Computed values

Crystal & Space group & Method & Result & measured \\
\hline
Rh-covered Ir(111) & - & VASP (RPBE) & d-band centre position E$_d$ -1.82 eV; energy change of the most favourable swap with the second atomic layer -0.02 eV; overpotential for ORR 1.25 V; hydrogen evolution reaction (HER) overpotential 0.16 V & - \\
orthorhombic PtSi & Pnma & r²SCAN & E$_{form}$ -0.69 eV/atom & formation enthalpy -120 kJ/mol (298.15 K) \\
Y$_2$ThTe$_3$ (yttrium thorium telluride) & P$\bar{6}$m2 & r2SCAN+rVV10 & V/N 30.0 Å3/atom & - \\
SiC: 4H-SiC with 2 C and 1 O added, and 1 Si removed, in charge state −1, structure c3d0d8 & - & our DFT code (PBEsol) & energy relative to the initial configuration -0.10 eV & - \\
Si$_2$(CN$_2$)N$_2$ & Aea2 & HSE06 & calculated VBM–CBM gap 5.78 eV & - \\
BiCuSe$_2$ (bismuth copper selenide) & P6$_3$mc & r2SCAN+rVV10 & E$_{form}$ -0.31 eV/atom & BiCuSe2 (phase not stated): formation enthalpy -105.9 kJ/mol (298 K, EMF) \\
HfO$_2$ structure no. 440022 (polar orthorhombic, atoms inserted: 2 Si, atoms removed: 2 Hf and 1 O, defect charge: +2) & - & r²SCAN & energy relative to the initial configuration -0.20 eV & - \\
InAlS$_3$ (indium aluminum sulfide) & Pnma & r2SCAN+rVV10 & calculated VBM–CBM gap 2.38 eV & - \\
intermetallic La$_2$Cu$_2$In & P4/mbm & r²SCAN & magnetization M 0.00 Bohr magnetons per atom & - \\
Na$_2$MgF$_4$ (sodium magnesium fluoride) & I4/mmm & r²SCAN & modulus of elasticity in shear 35 GPa; Young modulus 89 GPa & - \\
K$_2$Be$_3$S$_4$ (potassium beryllium sulfide) & Ibam & r²SCAN & density 2.29 g/cm3; ΔE vs. competing phases -26 meV atom⁻¹; E$_{coh}$ per atom 4.08 eV/atom & - \\
NaLiSc2O4 & R-3m & r²SCAN & V/N 10.9 Å3/atom & - \\